| formula | symmetry | system | method | remark | result | experiment |
|---|---|---|---|---|---|---|
| NaPoSe2 | I4_1/amd | (101) surface, film 10.7 angstroms in thickness | r²SCAN+D3(BJ)+SOC | doubtful: it includes the strain energy of another functional's geometry | surface energy 0.40 J/m2 | - |
| FePt5 | P-62m | (10-10) surface, film 4.1 angstroms in thickness | r2SCAN | doubtful | spin polarisation near the Fermi level -24.52 % | - |
| SnGe2 | I4_1/amd | (101) surface, slab thickness 8.2 Å, H-passivated | MACE-MPA-0 (machine-learned potential) | - | surface energy relative to the bulk and H2 molecules 0.326 J/m² | - |
| MnSn | P6/mmm | - | HISS | - | magnetic moment 1.87 μB/atom | - |
| H2P2ZrO6 | - | nitrogen replacing oxygen (N_O) in a sheet, 1-in-18 replacement | LDA | doubtful | electron affinity 5.76 eV | - |
| K2NaNbSe4 | - | film with its surfaces parallel to the (100) planes, ca. 12 Å thick, in the ordered crystal's own setting, outermost Se sites occupied by Te | HSE06 | - | calculated band gap 2.09 eV | - |
| D019 MoIr3 | - | - | PBEsol | - | density of states within about 0.4 eV of the Fermi level 0.616 states/eV per atom | - |
| Zr6Ti12O | R-3m | neutral hydrogen interstitial defect (H_i), 38 atoms per supercell | r²SCAN+SOC | - | density of states within about 0.4 eV of the Fermi level 1.057 states/eV per atom | - |
| HfNbIn | I4mm | neutral Hf-on-In antisite, 27-atom cell, from the pure elements | HSE06 | doubtful: it includes the strain energy of another functional's geometry | formation energy 0.05 eV | - |
| V6PtGa | Pm-3 | Al substituting for Ga, 1 in 4 | PET-OMat-S (machine-learned potential) | - | substitution energy 0.07 eV | - |
| CaZn2TeO6 | R3 | - | SevenNet-0 (machine-learned potential) | - | volume 12.3 Å³/atom | - |
| RbCaVI5Cl | P1 | - | r2SCAN | - | density 3.728 g/cm³; mean distance to the nearest neighbour 2.752 Å; lattice constant a 7.398 Å; lattice constant b 7.405 Å; lattice constant c 7.726 Å; mean distance from Cl to its nearest neighbour 2.392 Å | - |
| SrCa3Au4 | P4/mmm | neutral Ca vacancy (site 1 of 3), 32-atom cell | HSEsol | - | density of states within about 0.4 eV of the Fermi level 0.532 states/eV per atom | - |
| Hf2SnS6 | P-31m | 2D form, 3 monolayers | optB88-vdW | - | electron effective mass 0.39 m_e | - |
| Ca2AsI | R-3m | - | r2SCAN | - | lattice constant a 4.383 Å; lattice constant c 22.37 Å | a = 4.397 Å |
| Pt5Se8Te2 | P-1 | chlorine replacing selenium (Cl_Se) (site 1 of 4), 1-in-16 replacement | rVV10 | - | substitution energy 0.08 eV | - |
| Y2CoZn | Fm-3m | (110) surface, film 4.8 angstroms in thickness | PBEsol | - | work function 2.97 eV | - |
| CdI2-type NiO2 | - | indium replacing nickel (In_Ni), 1-in-9 replacement | r²SCAN+rVV10 | - | net spin moment of the cell 1 μB; largest spin moment on one atom 0.163 μB | - |
| Sc5Cu4Al | P4/mmm | - | HSE06 | - | calculated band gap 0.00 eV | - |
| CaPtZn3 | Cmcm | - | rev-vdW-DF2 | - | density of states within about 0.2 eV of the Fermi level 0.358 states/eV per atom | - |
| ScHfN2 | R-3m | (11-20) surface, film 7.9 angstroms in thickness | r²SCAN+SOC | - | work function 2.59 eV | - |
| MnAu4Ag | P4/mmm | - | HSEsol | not the ground state | magnetic moment 0.76 μB/atom | - |
| VSiSb | P4/nmm | (100) surface, film 5.3 angstroms in thickness | HSE06 | - | magnetic moment 0.45 μB/atom | - |
| FeNiGa2 | P4/mmm | Zn substituting for Ga, 1 in 16 | LDA | doubtful: it includes the strain energy of another functional's geometry | substitution energy 0.21 eV | - |
| CoAgCu2 | R3m | (11-20) surface, film 6.5 angstroms in thickness | r2SCAN | - | surface energy 1.38 J/m2 | - |
| simple cubic Po | - | (311) surface, film 8.0 angstroms in thickness | PBEsol | - | density of states within about 0.2 eV of the Fermi level 0.374 states/eV per atom | - |
| ScHfRuCo | P4mm | Zr substituting for Hf, 1 in 8 | PBEsol+DMFT | - | largest lasting moment of a d shell in the paramagnet 0.250 μB; largest instantaneous moment of a d shell 1.443 μB | - |
| LaNi2Al5 | Immm | (010) surface, film 14.0 angstroms in thickness | MACE-MPA-0 (machine-learned potential) | - | surface energy 1.47 J/m2 | - |
| Pd5CuIn4 | P4/mmm | (110) surface, film 9.1 angstroms in thickness | HSE06 | - | work function 4.50 eV | - |
| PdF4 | Fdd2 | - | r2SCAN | - | lattice constant a 9.159 Å; lattice constant b 9.426 Å; lattice constant c 5.793 Å | a = 9.24 Å (296 K, X-ray powder diffraction, on the paper's own axes) |
| CaAuAl2 | Cmcm | (001) surface, 7.0 Å film | PET-MAD-S 1.6 (machine-learned potential) | - | surface energy 1.32 J/m2 | - |
| Hf6GaBi2 | P-62m | neutral missing bismuth atom (v_Bi), 27-atom host supercell, chemical potentials taken from the elemental phases | MACE-MPA-0 (machine-learned potential) | - | formation energy 2.85 eV | - |